Calculations on monoclinic perovskite bismuth manganite in C2/c, No. 15 with optB88-vdW yield a unit cell dimension a of 9.598 angstrom, a lattice parameter b of 5.563 angstrom, a unit cell dimension c of 9.732 angstrom and a β of 108.86 degrees. Experiment gives BiMnO3 (C2/c) a = 9.541, b = 5.613, c = 9.863 Å (polycrystal, 300 K, neutron powder diffraction, on the paper's own axes). Calculations on double perovskite AlCa2O6Ta with revPBE yield an ion-clamped dielectric constant of 4.28. With HSEsol, we obtain for MoF5 (molybdenum pentafluoride) in C2/m, No. 12 (remark: it relaxed far from the starting structure) a theoretical Eg (direct) of 2.48 eV. With DFT (r2SCAN), we obtain for GaSb (gallium antimonide) an energy required to separate the solid into free neutral atoms of 2.93 eV per atom. In the lab, it shows a cohesive energy of 139 kcal/mol (four-coordinate structure). With optB88-vdW, we obtain for KBO2 (potassium metaborate) in R-3c, No. 167 a formation energy from the elements of -2.51 eV per atom. Experiment gives it a formation enthalpy of -981.6 kJ/mol, or -2.543 eV/atom (298.15 K). With r²SCAN+D4, we obtain for YPtSb (yttrium platinum antimonide) in F-43m, No. 216 an atomic volume of 23.6 Å^3/atom. Measurements on YPtSb (F-43m) find a volume of 23.05 Å³/atom (diffraction). With PET-OMat (a learned potential that was trained on PBE), at its own relaxed structure and not DFT's, we obtain for hafnium nickel tin half-Heusler a formation energy from the elements of -0.63 eV per atom. With HSEsol, we obtain for stibnite antimony sulfide a unit cell dimension a of 11.452 angstrom, a lattice parameter b of 3.801 angstrom and a unit cell dimension c of 11.118 angstrom. Experiment gives Sb2S3 (Pnma) a = 11.282, b = 3.83, c = 11.225 Å (diffraction, on the paper's own axes). Calculations on alpha-iron tetraphosphide (at the r²SCAN equilibrium geometry) with PBEsol with its own U and V yield a theoretical band gap of 1.17 eV. In experiments on FeP4 (P21/c), the band gap is 0.32 eV (monoclinic, 300 K, thermal gap, twice the resistivity activation energy, resistivity vs temperature). With r²SCAN+D3, we obtain for marcasite-type ruthenium diantimonide in Pnnm, No. 58 a formation energy from the elements of -0.31 eV per atom. Experimentally, it has a formation enthalpy of -50.4 kJ/mol (give or take 0.016, by direct synthesis calorimetry). Calculations on green phase BaCuO5Tm2 with DFT (r2SCAN) (remark: in its own antiferromagnetic order; 4f moments left out) yield a magnetic moment of 0.00 Bohr magnetons per atom. Calculations on Ni2SnTi in Fm-3m, No. 225 with PBE0 yield a magnetic moment of 0.00 Bohr magnetons per atom.